First-principles data

According to r2SCAN meta-GGA, Rb2CdGeSe4 [I-42m] has a V/N of 29.9 Å³ per atom.
According to r2SCAN meta-GGA, ScCuS2 [R-3m] has a V/N of 21.7 Å³ per atom. In experiments on ScCuS2 (P3m1), the volume is 18.40 Å³/atom (diffraction).
According to HSE06 hybrid DFT, Mn2FeGa [F-43m] (-2% biaxial strain in the (001) plane) (remark: doubtful) has a V/N of 15.3 Å³ per atom.
At the r2SCAN meta-GGA level, InAl3As4 [R3m] shows a V/N of 24.2 Å³ per atom.